DFT results

Crystal  Space group  Case  Method  Remark  Result  lab value
Nb2Mo2Se5S  Pm  -  GFN1-xTB (tight binding)  -  volume 18.8 Å³ per atom  -
ordered Mo0.75W0.25Si2  Immm  +1% biaxial strain in the (010) plane  DFT (r2SCAN)  -  density of states within about 0.4 eV of the Fermi level 0.092 states/eV per atom; energy relative to the unstrained cell 4.018 meV/atom; mean in-plane stress, positive in tension 4.904 GPa  -
Fe9PtPd2  P4/mmm  -1% biaxial strain in the (001) plane  DFT-PBEsol  -  lattice constant a 3.648 Å; lattice constant c 11.24 Å; density 10.11 g/cm³; mean distance to the nearest neighbour 2.579 Å; shortest distance from Fe to its first shell of neighbours 2.579 Å; longest distance from Fe to its first shell of neighbours 2.619 Å  -
SrCaCu2Se4  P4/mmm  -  revTPSS  -  theoretical band gap 0.00 eV  -
Zn3MoN4  Pmc2_1  -  PET-OMAD-S (machine-learned potential)  -  volume 12.3 Å³ per atom  Zn3MoN4 (Pmn21): volume = 12.33 Å³/atom (295 K, diffraction)
PtCo3Si4  R3  -  AM05  doubtful: it includes the strain energy of another functional's geometry  formation energy -0.64 eV per atom  -
ordered Ta0.25Nb0.75C  Imm2  on the lattice of TaNb3N4  DFT (r2SCAN)  -  density of states within about 0.2 eV of the Fermi level 0.702 states/eV per atom  -
ordered AlP0.5As0.5  P3m1  -2% uniaxial strain along [0001]  DFT-PBE  -  theoretical band gap 1.66 eV  -